First-principles data

Compound; Symmetry; System; Theory; Remark; Result; lab value
In₄AlGaSe₃S₃; #8; at 1.5 gigapascals; r2SCAN; -; hole effective mass mh* harmonically averaged over directions 0.354 m_0; -
Sr3SO6; -; sheet; PBE0@PBE; -; ionization energy 5.8 eV; -
W₃SnSSe₇; #156; under biaxial strain of -2.4% in the (0001) plane, other dimensions fixed; PBE+D3(BJ); -; "mean distance to the closest neighbouring atom 2.576 Å; shortest center-to-vertex distance in the Sn coordination polyhedron 2.803 Å; longest Sn–X distance (X = first-shell neighbor) 2.809 Å"; -
H2ZnSO5; P-1; -; PBEsol; -; conduction-band effective mass 0.49 m_0; -
GeTe; -; ultrathin sheet; WC; -; min. optical phonon freq. at Γ (imag. as negative) 45.26 cm⁻¹; -
HfMoO₄; #14; -; SevenNet-0 (machine-learned potential); -; "Voigt–Reuss–Hill shear modulus 62.25 GPa; Hill Young's modulus EH 167.3 GPa; VRH Poisson's ratio 0.344; longitudinal sound speed in the polycrystalline material 5.922 km/s; isotropic aggregate VS 2.886 km/s; Debye temperature from elastic wave velocities 415.6 K"; -
Rh₂AgCu₃; #6; -; PBEsol; -; D(E) averaged from about 0.2 eV below to about 0.2 eV above EF 0.812 states/eV per atom; -
Li₂PbIn; #123; -; PET-OMAD-S (machine-learned potential); -; "Voigt–Reuss–Hill shear modulus 16.35 GPa; Hill Young's modulus EH 42.18 GPa; elastic stiffness constant C11 59.27 GPa; elastic stiffness constant C12 14.10 GPa; elastic stiffness constant C13 24.31 GPa; elastic stiffness constant C33 57.33 GPa"; -
TiMoS₅; #31; at 3 gigapascals; GFN1-xTB (tight binding); -; D(E) averaged from about 0.4 eV below to about 0.4 eV above EF 0.754 states/eV per atom; -
PbHgSSe; P63mc; -; LDA; doubtful; conduction-band effective mass 0.09 m_0; -
NbZr2O6; P-3m1; -; MACE-MPA-0 (machine-learned potential); -; B0 249 GPa; -
ThAu; #63; +3% isotropic strain within the (001) plane; SevenNet-l3i5 (machine-learned potential); -; cell volume per atom 27 Å³/atom; -
RuIr₃O₈; #148; -; LDA; doubtful; D(E) averaged from about 0.4 eV below to about 0.4 eV above EF 0.603 states/eV per atom; -
rock-salt VN; Fm-3m; -; PBE; -; cell volume per atom 9 Å³/atom; volume = 8.79 Å³/atom (diffraction)
CdCu₅O₆; #8; -; MACE-MPA-0 (machine-learned potential); -; min. optical phonon freq. at Γ (imag. as negative) 43.64 cm⁻¹; -
Ta2Nb4C3; C2/m; C2/m order with 39% unlike pairs; PBE; -; ΔEf -0.6 eV atom⁻¹; -
LiNbO₃; #127; -; MS2; -; calculated smallest direct gap 2.217 eV; LiNbO3 (R3c): smallest direct gap = 4.12 eV (optical absorption)
AgLi₇O₄; #10; -; PBE; doubtful: it includes the strain energy of another functional's geometry; ΔEf -1.4 eV atom⁻¹; -
WMoO6; -; sheet, +1.5% biaxial strain in its plane; HSE06; -; calculated band gap 1.0 eV; -
NiSe; #131; ε_[001] = -1.5%, uniaxial; r2SCAN; -; "mean Fermi speed 2.022 10⁵ m/s; strain-induced change in total energy 1.598 meV atom⁻¹; uniaxial normal stress (compression negative) -2.023 GPa"; -
TiSiCSn; #25; -; vdW-DF-cx; -; ΔEf 0.5 eV atom⁻¹; -
PbCaSn₂O₆; #123; -; optB86b-vdW; doubtful: it includes the strain energy of another functional's geometry; ΔEf -1.9 eV atom⁻¹; -
LiInPCl; R3m; at 8 GPa; LDA (VWN); -; calculated band gap 0.3 eV; -
CdZnSeTe; #156; -; PBE; -; ΔEf -0.4 eV atom⁻¹; -